DFT results

We ran r2SCAN on LaNi₃ intermetallic (space group R-3m) and found that its density is 8.70 g/cm³, its energy above competing phases is 7 meV/atom, its cohesive energy is 4.73 eV/atom and its states at Fermi level is 0.97 per eV per atom. We ran r2SCAN on sodium thallium sulfide (NaTl₃S₄) (space group I422) and found that its calculated band gap is 1.63 eV. When Na2SO4 (space group I-42m) is calculated with HSE06, the net moment is 0.00 μB per atom. We ran PBE on Mg2AuIn2 (space group Cmmm) and found that its bulk modulus is 46 GPa. When potassium thallium fluoride (KTlF₄) (space group P2/c) is calculated with HSE06, the calculated band gap is 4.29 eV. We ran r2SCAN on SrNBr (space group C2/m) and found that its largest atomic moment is 0.07 μB, its magnetisation is 0.03 T, its size of the spin polarisation at Fermi level is 44 % and its lead of parallel spins over the best other order is 12.5 meV per magnetic atom. We ran r2SCAN0 on KPF6 (space group R-3) and found that its volume is 12.8 Å³ per atom. Experimentally, KPF6 (Pa-3) has a volume of 14.32 Å³/atom (diffraction). We ran r2SCAN+U on lithium titanium fluoride (Li₂TiF₄) (space group Fd-3m) (remark: the magnetic order is undecided) and found that its largest atomic moment is 1.36 μB, its magnetisation is 0.30 T and its lead of parallel spins over the best other order is 0.0 meV per magnetic atom. We ran r2SCAN+D4 on C₂H₄O₂Se (space group P-1) and found that its density is 2.27 g/cm³ and its energy above competing phases is 452 meV/atom. When barium bismuth scandium oxide (Ba₂BiScO₆) (space group Fm-3m) is calculated with DD-r2SCANH with spin-orbit coupling, the calculated band gap is 4.36 eV. We ran PBE on scandium vanadium oxide (ScVO₄) (space group P6₄22) and found that its density is 2.10 g/cm³, its energy above competing phases is 46 meV/atom and its cohesive energy is 6.51 eV/atom. As measured, ScVO4 (I41/amd) has a density of 3600 kg/m³. When praseodymium magnesium manganese oxide (Pr₂MgMnO₆) (space group R-3) is calculated with r2SCAN+U (remark: 4f moments left out), the net moment is 0.00 μB per atom. When VNbMgLiO₄ (space group Pnma) is calculated with r2SCAN, the largest atomic moment is 1.93 μB, the magnetisation is 0.00 T, the size of the spin polarisation at Fermi level is 0.0 % and the lead of parallel spins over the best other order is -327.7 meV per magnetic atom. We ran r2SCAN on KHfIO6 (space group P312) and found that its net moment is 0.00 μB per atom. When C₃H₄SeS (space group P-1) is calculated with r2SCAN+rVV10, the energy of formation is 0.15 eV per atom. When ZnBeO2 (space group P41212) is calculated with PBE, the energy of formation is -2.02 eV per atom. When CrNi intermetallic (space group P4/mmm) (double counting: fixed, kelvin: 600) is calculated with PBEsol+DMFT at 600 K with a fixed double counting, paramagnetic, the paramagnet's gap by DMFT is 0.0 eV, the mass enhancement by DMFT is 1.8, the electronic heat capacity coefficient γ by DMFT, per formula unit is 13.4 mJ/(mol K²), the paramagnet's largest lasting local moment along one axis by DMFT is 0.9 μB and the largest instantaneous local moment along one axis by DMFT is 2.30 μB. When cesium tantalum chloride (CsTaCl₆) (space group C2/c) (gap: HSE06, wavelength: 589, thickness: 500) is calculated with r2SCAN with independent particles and HSE06's gap, the spread of the onset of absorption between polarisations is 0.04 eV, the absorption coefficient at 589 nm is 0.00 per μm, the limiting solar efficiency of a film 500 nm thick is 0.0 %, the electronic permittivity by independent particles is 3.68 and the Abbe number is 16.6. When LiCaP (space group P63/mmc) is calculated with LAK, the energy above competing phases is 21 meV/atom. We ran r2SCAN on manganochromite (Cr₂MnO₄) and found that its density is 4.97 g/cm³, its energy above competing phases is -45 meV/atom and its cohesive energy is 5.43 eV/atom. Experiment gives it a density of 4.952 g/cm³ (spinel, X-ray). We ran r2SCAN+rVV10 on M-Nb₂O₅ and found that its energy of formation is -2.89 eV per atom. In the lab, Nb2O5 (phase not stated) shows a formation enthalpy of -462.96 kcal/mol, or -2.868 eV/atom (298 K). When SbOF (space group Pca21) is calculated with HSE06+D3, the calculated least direct gap is 4.59 eV, the density is 5.53 g/cm³ and the energy above competing phases is 67 meV/atom. When HfGeF₈ (space group P4₂/m) is calculated with r2SCAN+rVV10, the energy of formation is -3.32 eV per atom. When zirconium bromide (ZrBr) (space group C2/m) is calculated with PBE, the density is 5.45 g/cm³, the energy above competing phases is 148 meV/atom, the cohesive energy is 4.66 eV/atom and the states at Fermi level is 0.57 per eV per atom. We ran r2SCAN on GdThSbO2 (space group Cmce) and found that its largest atomic moment is 6.87 μB, its magnetisation is 0.00 T and its lead of parallel spins over the best other order is -4 meV per magnetic atom. We ran PBE on lithium thallium bismuth antimonide (Li₄Tl₂BiSb) (space group P4/mmm) and found that its net moment is 0.00 μB per atom. When tantalum selenide (TaSe₂) (space group Pnma) is calculated with PBE, the volume is 19.6 Å³ per atom. As measured, TaSe2 (P63/mmc) has a volume of 21.67 Å³/atom (diffraction). When Sr2Hf2Ta2O11 (space group P-1) (compare: mixture) is calculated with RPBE, the volume in RPBE is 13.42 Å³ per atom and the formation energy in RPBE is -2.989 eV per atom. When nickel cobalt oxide (NiCoO₂) (space group Fd-3m) is calculated with PBE+U, the lead of the best altermagnetic order over the best other is 0.1 meV per magnetic atom, the mean altermagnetic splitting is 0.040 eV and the largest altermagnetic splitting is 0.21 eV. When KPtIn₂ intermetallic (space group Cmcm) is calculated with r2SCAN, the density is 7.25 g/cm³, the energy above competing phases is 1 meV/atom, the cohesive energy is 3.29 eV/atom and the states at Fermi level is 0.43 per eV per atom. We ran r2SCAN+rVV10 on BaLiSeF (space group P4/nmm) and found that its volume is 21.2 Å³ per atom. We ran HSE06 on rubidium magnesium oxide (Rb₂MgO₂) (space group Ibam) and found that its calculated band gap is 4.11 eV.